tetragonal WO$_{3}$ [P4/nmm], -0.8% biaxial strain in the (001) plane; WC; atomic volume: 14 Å³/atom; vs measured: unstrained WO3 (P4/nmm): volume 13.83 Å³/atom (diffraction)
rhombohedral TaZrC$_{2}$ [R$\bar{3}$m]; PBEsol; atomic volume: 12 Å³/atom
cubic NbZrSrBaO$_{6}$ [F$\bar{4}$3m]; PBEsol; atomic volume: 14 Å³/atom
ε-Ti$_{2}$N [P4$_{2}$/mnm], +0.5% biaxial strain in the (001) plane; PBE; atomic volume: 13 Å³/atom; vs measured: unstrained Ti2N (P42/mnm): volume 12.37 Å³/atom (diffraction)
monoclinic V$_{2}$Cu$_{2}$O$_{7}$ [C2/m]; vdW-DF (remark: doubtful: it relaxed to a cell whose proportions differ from the given one's by over 8%); atomic volume: 14 Å³/atom; vs measured: V2Cu2O7 (Fdd2): volume 12.71 Å³/atom (diffraction)
monoclinic AlIn$_{5}$As$_{6}$ [Cm], -3% uniaxial strain along [100]; PET-OMat-S (machine-learned potential); atomic volume: 28 Å³/atom
monoclinic PtCo$_{2}$TiSi$_{4}$ [Pm]; PET-OMat-S (machine-learned potential); atomic volume: 14 Å³/atom
tetragonal Si$_{2}$CGe [I$\bar{4}$2d], +0.75% biaxial strain in the (100) plane; PBEsol; atomic volume: 15 Å³/atom
tetragonal Zr$_{2}$HfBa$_{3}$O$_{9}$ [P4/mmm]; SevenNet-l3i5 (machine-learned potential); atomic volume: 15 Å³/atom
hexagonal LaMg$_{2}$ [P6$_{3}$/mmc]; LDA; atomic volume: 26 Å³/atom; vs measured: LaMg2 (Fd-3m): volume 28.49 Å³/atom (295 K, diffraction)
orthorhombic ordered WGe$_{0.2}$Si$_{1.8}$ [Fmm2]; MACE-MPA-0 (machine-learned potential); atomic volume: 14 Å³/atom
Pb2ZrSnO6 [I4mm]; vdW-DF-cx; atomic volume: 14 Å³/atom
trigonal Co$_{2}$Ir [P$\bar{3}$m1], at 5 GPa; PBEsol (remark: not the ground state); atomic volume: 12 Å³/atom
tetragonal Pd$_{3}$Co$_{2}$Si$_{10}$ [I4/mmm], +1.6% biaxial strain in the (001) plane; vdW-DF; atomic volume: 16 Å³/atom
tetragonal ordered Na$_{2}$S$_{0.5}$Se$_{0.5}$ [P4/mmm], +2% biaxial strain in the (001) plane; PET-MAD-S 1.6 (machine-learned potential); atomic volume: 25 Å³/atom
4H-SiC, started as P63mc; PET-OMAD-S (machine-learned potential); atomic volume: 10 Å³/atom; vs measured: SiC (27-layer polytype, R3m): volume 10.34 Å³/atom (diffraction)
cubic RuCaO$_{3}$; PBE; atomic volume: 12 Å³/atom; vs measured: RuCaO3 (Pnma): volume 11.29 Å³/atom (diffraction)
calcite (CaCO$_{3}$), +0.8% biaxial strain in the (0001) plane; r2SCAN+D4; atomic volume: 12 Å³/atom; vs measured: unstrained CaCO3 (R-3c): volume 12.24 Å³/atom (diffraction)
trigonal NbPbAsO$_{6}$ [P312]; PBE; atomic volume: 14 Å³/atom
rhombohedral NbCrN$_{2}$ [R$\bar{3}$m], at 15 GPa; PBEsol; atomic volume: 9 Å³/atom
monoclinic V$_{3}$CoHgO$_{10}$ [C2/m]; PBE+U; atomic volume: 16 Å³/atom
tetragonal Nb$_{2}$TaTiN$_{4}$ [P4/mmm]; SevenNet-0 (machine-learned potential) (remark: doubtful: it relaxed to a cell whose proportions differ from the given one's by over 8%); atomic volume: 11 Å³/atom
Co2NiSi6 [Cmmm]; GFN1-xTB (tight binding); atomic volume: 14 Å³/atom
Mg6ZnO7 [R-3m], +0.8% uniaxial strain along [0001]; PBE; atomic volume: 10 Å³/atom
rhombohedral ordered Ge$_{0.25}$Si$_{0.75}$ [R3m]; PBE; atomic volume: 21 Å³/atom
orthorhombic BiGaNi$_{2}$ [Pmn2$_{1}$]; SevenNet-l3i5 (machine-learned potential); atomic volume: 16 Å³/atom
tetragonal TiSrO$_{3}$; MACE-MPA-0 (machine-learned potential); atomic volume: 12 Å³/atom; vs measured: volume 11.84 Å³/atom (diffraction)
TiSi [Cmmm]; PBE+rVV10L; atomic volume: 15 Å³/atom
Zr2AlC MAX phase [P63/mmc], at 3 GPa; PBEsol; atomic volume: 17 Å³/atom
tetragonal PbTiO3 [P4mm]; PET-MAD-S 1.6 (machine-learned potential); atomic volume: 13 Å³/atom; vs measured: volume 12.67 Å³/atom (158 K, diffraction)
rhombohedral SnMo$_{6}$S$_{8}$ [R$\bar{3}$], -0.8% biaxial strain in the (10-10) plane; SevenNet-0 (machine-learned potential); atomic volume: 19 Å³/atom; vs measured: unstrained SnMo6S8 (R-3): volume 18.54 Å³/atom (diffraction)
tetragonal Ni$_{3}$PtCo$_{2}$Fe$_{2}$ [P4mm], -2% uniaxial strain along [001]; MACE-MPA-0 (machine-learned potential); atomic volume: 12 Å³/atom